Calculated properties

formula & space group & system & method & remark & result & experimental value \\
\hline
LiPtAl2 & Fm-3m & - & WC & without LO-TO splitting & top zone-centre optical mode 429 cm^-1 & - \\
RbLiTa2O6 & R32 & at 5 GPa & GLLB-SC & - & calculated smallest direct gap 4.799 eV & - \\
alpha-SnCN2H5I3 & Amm2 & +1.5% [010] uniaxial strain & DFT (r2SCAN) & - & hole conductivity effective mass (directional harmonic mean) 0.106 m_0; E_strained − E_unstrained 0.218 meV/atom; tension-positive uniaxial stress -0.114 GPa & - \\
Pb2Hf2N3F3 & Pmmm & - & DFT (PBE) & - & mass per unit volume 9.506 g/cm³; average nearest-neighbor distance ⟨d_NN⟩ 2.272 Å; lattice constant a 4.111 Å; b 4.244 Å; unit-cell edge length c 8.714 Å; Hf-site bond length averaged over the 6 nearest neighbours 2.142 Å & - \\
ordered Ta0.5Nb0.5C & Ama2 & - & DFT-LDA & doubtful: it includes the strain energy of another functional's geometry & E_form -0.21 eV atom⁻¹ & - \\
Fe & Fm-3m & - & DFT (PBEsol) & - & density of states within about 0.2 eV of the Fermi energy 1.602 states/eV per atom; average electron speed at the Fermi level 3.771 10⁵ m/s; shear modulus (VRH average) 197.6 GPa; Young's modulus E in the Hill approximation 493.4 GPa; total energy with respect to the body-centered cubic phase 158.7 meV/atom & Fe (Im-3m): shear modulus 81.6 GPa (293 K, soft); Fe (α, Im-3m): Young's modulus 200 GPa \\
GaAl3PSbAs2 & Amm2 & under biaxial strain of +1.2% in the (001) plane & HSE06@PBE & - & calculated smallest direct gap 1.358 eV & - \\
Ru11Rh & Amm2 & under biaxial strain of -1.2% in the (010) plane & DFT (r2SCAN) & doubtful & E_strained − E_unstrained 8.475 meV/atom & - \\
vacancy-ordered double perovskite Cs2SnCl6 & - & +2.4% (001) biaxial strain, out-of-plane dimension fixed & GLLB-SC & - & average electron effective mass 0.81 m_0 & - \\
CoPdNi2Ge4 & Pm & +1.5% [100] uniaxial strain & PET-OMat-S (machine-learned potential) & - & atomic volume 14.3 Å³ per atom & - \\
BAlP2 & R3m & - & DFT (r2SCAN) & - & average electron effective mass 0.32 m_0 & - \\
Cd2PI & - & 2D form & DFT (PBE) & - & ionisation energy 4.28 eV & - \\
Ge2CO6 & C2 & +3% shear strain between [010] and [100] & WC & - & hole conductivity effective mass (directional harmonic mean) 3.617 m_0 & - \\
Na2TaNbO6 & Pmm2 & - & DFT (r2SCAN) & - & atomic volume 12.4 Å³ per atom & - \\
WSeTe & P63mc & - & PET-OMAD-S (machine-learned potential) & doubtful: it includes the strain energy of another functional's geometry & E_form -0.29 eV atom⁻¹ & - \\
NbWO4 & I-4m2 & - & DFT (PBE) & - & atomic volume 11.4 Å³ per atom & - \\
ordered Ga0.5Al0.5As & Pmn21 & - & DFT (PBEsol) & - & hole conductivity effective mass (directional harmonic mean) 0.155 m_0 & - \\
Ga2NP & P3m1 & - & MACE-MPA-0 (machine-learned potential) & without LO-TO splitting & top zone-centre optical mode 383 cm^-1 & - \\
BaSrHf2O6 & P4/mmm & under biaxial strain of +1% in the (100) plane & PET-OMat-S (machine-learned potential) & - & atomic volume 14.7 Å³ per atom & - \\
La2YLuO6 & P3m1 & at 6 GPa & HSE06@PBE & - & calculated smallest direct gap 5.707 eV & - \\
CrZrN2Cl & F222 & on the lattice of VZrN2Cl & vdW-DF-C09 & - & highest spin moment of any atom 2.713 Bohr magnetons & - \\
Bi2AlFeO6 & Amm2 & - & DFT (PBE) & - & magnetic moment 0.50 μB per atom & - \\
KZnInH6 & P-6m2 & - & DFT (PBEsol) & - & mass per unit volume 2.795 g/cm³; average nearest-neighbor distance ⟨d_NN⟩ 1.804 Å; lattice constant a 5.867 Å; unit-cell edge length c 4.491 Å; In-site bond length averaged over the 3 nearest neighbours 1.729 Å & - \\
HfSnSSe3 & P3m1 & under biaxial strain of -1% in the (0001) plane & r²SCAN+D3(BJ) & - & lattice constant a 3.706 Å; unit-cell edge length c 12.34 Å; mass per unit volume 6.402 g/cm³; average nearest-neighbor distance ⟨d_NN⟩ 2.635 Å; smallest first-neighbour distance of hafnium 2.653 Å; distance from Hf to its farthest first-shell neighbor 2.656 Å & - \\
ZrTiGe2Si2 & P2 & +1% biaxial strain in the (001) plane & MACE-MPA-0 (machine-learned potential) & - & E_strained − E_unstrained 2.318 meV/atom; average in-plane stress (tensile positive) 2.232 GPa & - \\
TlGaTe2 & P4/mmm & - & DFT (PBEsol) & - & atomic volume 28.7 Å³ per atom & TlGaTe2 (I4/mcm): volume 30.48 Å³/atom (diffraction) \\
In5GaAl2N8 & Cm & under biaxial strain of -1.2% in the (001) plane & DFT (r2SCAN) & - & distance from In to its farthest first-shell neighbor 2.220 Å; strain perpendicular to the (001) plane 0.966 % & - \\
Ag2In & Cm & under biaxial strain of -1.2% in the (001) plane & MACE-MPA-0 (machine-learned potential) & - & E_strained − E_unstrained 1.173 meV/atom; average in-plane stress (tensile positive) -0.816 GPa & - \\
orthorhombic Ni3Sb & - & - & DFT (PBEsol) & - & E_form -0.20 eV atom⁻¹ & formation enthalpy -75.3 kJ/mol (δ) \\
NaCaAsO4 & Pnma & - & HSEsol & - & calculated energy gap 5.37 eV & - \\
BaCaTi2O6 & Pmm2 & +3% [010] uniaxial strain & DFT (r2SCAN) & - & E_strained − E_unstrained 7.423 meV/atom; tension-positive uniaxial stress 6.482 GPa & - \\
SnSi2C3 & Cm & under biaxial strain of -1.5% in the (001) plane & DFT (PBE) & - & lattice constant a 16.73 Å; b 3.211 Å; unit-cell edge length c 5.689 Å; mass per unit volume 4.850 g/cm³; average nearest-neighbor distance ⟨d_NN⟩ 1.919 Å; smallest first-neighbour distance of tin 2.079 Å & - \\